Calculated properties

Formula; Space group; System; Theory; Remark; Result; measured
GeS2SnTe2; Pm; external pressure of 1.5 GPa; PBE+D3; -; volume per atom 25.1 Å^3/atom; -
BrClH2Sr2; P4mm; -; rev-vdW-DF2; -; hole effective mass (harmonic mean over directions) 0.839 m_0; -
SSn; -; sheet, biaxial in-plane strain ε = -0.75%; PBEsol; doubtful; average electron effective mass 0.15 m_0; -
C3GeSi3Sn; P3m1; -; PBE; -; density of electronic states g(E) within roughly 0.2 eV on either side of the Fermi level 0.162 states/eV per atom; -
MgSSeSn; Pmm2; -; PBE; -; "D_calc 4.296 g/cm³; average nearest-neighbor distance 2.665 angstrom; unit-cell parameter a 4.115 angstrom; b lattice parameter 5.587 angstrom; c lattice constant 4.272 angstrom; ⟨dNN⟩ (Mg site, 6-fold coordination) 2.951 angstrom"; -
SeSn; -; sheet, in the unit cell of PbSe; PBE; -; E_vac − E_VBM 4.48 eV; -
monoclinic CuF2; -; -; LDA; "not the ground state; doubtful"; "density of electronic states g(E) within roughly 0.2 eV on either side of the Fermi level 0.446 states/eV per atom; spin polarisation in the vicinity of the Fermi level -49.68 %"; -
GeTi; Fm-3m; -; SCAN; -; volume per atom 16.9 Å^3/atom; -
Al2N3Y; P3m1; -; PBE; -; volume per atom 13.0 Å^3/atom; -
O5Ta2; Cm; -; PBE; -; hole effective mass (harmonic mean over directions) 2.289 m_0; -
diamond-cubic Ge; -; -; PBE; -; "Voigt–Reuss–Hill shear modulus 43.36 GPa; isotropic Young's modulus in the Voigt–Reuss–Hill (VRH) scheme 105.1 GPa; relative total energy (P63/mmc phase taken as zero) -7.67 meV per atom; ν (Hill average) 0.211; calculated Vickers hardness (empirical relation) 6.548 GPa; polycrystalline longitudinal elastic wave velocity vl 4.854 km s⁻¹"; shear modulus = 54.8 GPa, Young's modulus = 131.6 GPa (isotropic aggregate from single-crystal elastic constants), Poisson's ratio = 0.207 (isotropic average of measured elastic constants), microindentation hardness = 7.8 GPa, longitudinal speed of sound = 5.41 km/s
Ni5Ga3Pb2; Cmcm; -; PBE; -; net spin moment 0.00 μB/atom; -
MgO2Zn; Cm; external pressure of 6 GPa; r2SCAN; -; volume per atom 11.4 Å^3/atom; -
BInSb2; P3m1; -; PET-OMat-S (machine-learned potential); -; volume per atom 25.8 Å^3/atom; -
AlIn4P5; Imm2; external pressure of 4 GPa; PBE; -; "unit-cell parameter a 4.066 angstrom; b lattice parameter 20.34 angstrom; c lattice constant 5.743 angstrom; D_calc 4.482 g/cm³; average nearest-neighbor distance 2.452 angstrom; shortest center-to-vertex distance in the P coordination polyhedron 2.346 angstrom"; -
As3I3P2Ti2; Cm; +3% axial strain along [010] at fixed cross-section; PBE+D3(BJ); -; "density of electronic states g(E) within roughly 0.2 eV on either side of the Fermi level 0.451 states/eV per atom; E_strained − E_unstrained 4.732 meV per atom; uniaxial tensile stress (negative in compression) 2.027 GPa"; -